Computed values

According to PET-OMat-S (machine-learned potential), CoAuSn4 (space group P4/mmm) (remark: without LO-TO splitting) has a maximum zone-center phonon frequency (no LO-TO splitting) of 162 cm^-1.

At the PET-OMAD-S+D3(BJ) (machine-learned potential) level, RbGaPH (space group P63mc) (remark: without LO-TO splitting) shows a maximum zone-center phonon frequency (no LO-TO splitting) of 1695 cm^-1.

According to r2SCAN meta-GGA, TaRh (space group P4/mmm) (on the lattice of TaPt) (remark: without LO-TO splitting) has a maximum zone-center phonon frequency (no LO-TO splitting) of 172 cm^-1.

At the r2SCAN meta-GGA level, rubidium iodide (RbI) (space group P63/mmc) shows a GH of 5.05 GPa, an isotropic Young's modulus in the Voigt–Reuss–Hill (VRH) scheme of 13.13 GPa, a ΔE relative to the B1 phase of 21.06 meV atom⁻¹, a Poisson's ratio (Voigt–Reuss–Hill average) of 0.300 and a longitudinal sound velocity vl (polycrystalline) of 2.256 km/s. Experimentally, RbI (Fm-3m) has a Young's modulus of 13 GPa (polycrystal, 298 K) and a longitudinal speed of sound of 2.25 km/s (at 298 K). Experimentally, RbI (rock salt, Fm-3m) has a shear modulus of 5.02 GPa (300 K, Hill average of measured single-crystal constants, ultrasonic pulse) and a Poisson's ratio of 0.303 (298 K, Hill average of measured single-crystal constants, ultrasonic pulse).

According to r2SCAN meta-GGA, ordered Sc0.5In0.25Al0.25N (space group R-3m) (+1.5% biaxial strain in the (0001) plane) (remark: without LO-TO splitting) has a maximum zone-center phonon frequency (no LO-TO splitting) of 673 cm^-1.

According to r2SCAN+SOC, ScAgSeTe (space group R-3m) (at 0.5 GPa) has a calculated min. direct gap of 1.300 eV.

According to PET-MAD-S 1.6 (machine-learned potential), IrPTe (space group Pca21) has a ΔEf of -0.6 eV atom⁻¹.

According to optB88-vdW, Fr2NaGaF6 (space group Fm-3m) has an atomic volume of 17 A^3/atom.

At the PET-MAD-S 1.6 (machine-learned potential) level, NaClF6 (space group R-3) shows a GH of 5.41 GPa, an isotropic Young's modulus in the Voigt–Reuss–Hill (VRH) scheme of 15.05 GPa, a C11 of 23.08 GPa, a C12 of 17.60 GPa, a C13 of 20.89 GPa and a C33 of 61.92 GPa.

According to DFT (PBEsol), Be4IrIn (space group F-43m) has a minimum optical phonon frequency ω_min at the Γ point (imaginary modes negative) of 167.3 cm^-1.

At the optB86b-vdW level, ScNb2Si (space group P4/mmm) shows a DOS within ~0.2 eV of EF of 0.828 states/eV per atom.

According to r2SCAN meta-GGA, SrMgSe2 (space group R-3m) (+1% biaxial strain in the (0001) plane) has an atomic volume of 26 A^3/atom.

According to HSE06 hybrid DFT, cubic titanium trialuminide (+0.5% uniaxial strain along [110]) has a DOS within ~0.2 eV of EF of 0.493 states/eV per atom, an average Fermi velocity of 5.839 10⁵ m/s, an E_strained − E_unstrained of 0.213 meV atom⁻¹ and a σ (uniaxial, tension positive) of 0.914 GPa.

According to mBEEF, ordered LuAl0.5Ga0.5WO6 (space group P-3) (remark: doubtful) has a mh* (harmonic average over directions) of 2.158 m_0.

At the DFT (PBEsol) level, ordered In0.8Al0.2Sb (space group I-4) shows an atomic volume of 33 A^3/atom.

At the r2SCAN meta-GGA level, InB3P3As (space group P3m1) shows a DOS within ~0.2 eV of EF of 0.179 states/eV per atom.

According to HSE06 hybrid DFT, SrPb2Bi (space group P4/mmm) has a DOS within ~0.2 eV of EF of 0.511 states/eV per atom.

At the GAM level, RbAgTe (space group P63/mmc) (remark: without LO-TO splitting) shows a maximum zone-center phonon frequency (no LO-TO splitting) of 101 cm^-1.

At the r2SCAN meta-GGA level, vacancy-ordered double perovskite rubidium hexachlorotitanate (space group Fm-3m) shows an atomic volume of 28 A^3/atom. Experimentally, it has a volume of 27.13 Å³/atom (diffraction).

At the HISS level, Cd2Fe3Si (space group R-3m) shows a DOS within ~0.2 eV of EF of 0.213 states/eV per atom, a near-EF spin polarization of -23.16 % and a largest atomic spin magnetic moment of 3.004 Bohr magnetons.

According to HSE06 hybrid DFT, ordered WNbTe2.5Se1.5 (space group Pm) has a DOS within ~0.4 eV of EF of 0.355 states/eV per atom.

At the revTPSS level, Cr4Ru (space group I4/m) (+2% biaxial strain in the (001) plane, other dimensions held) shows a DOS within ~0.2 eV of EF of 1.200 states/eV per atom.

At the r2SCAN meta-GGA level, HfZr4Ga (space group P4/mmm) shows a density ρ of 7.810 g/cm^3, a nearest-neighbor distance averaged over all atoms of 3.052 Å, a lattice constant a of 3.169 Å, a lattice parameter c of 12.98 Å and an average of the 12 shortest interatomic distances from the Ga site of 3.016 Å.

According to HSE06 hybrid DFT, A15 trivanadium silicide (space group Pm-3n) (-1% uniaxial strain along [110]) has a minimum optical phonon frequency ω_min at the Γ point (imaginary modes negative) of -97.71 cm^-1.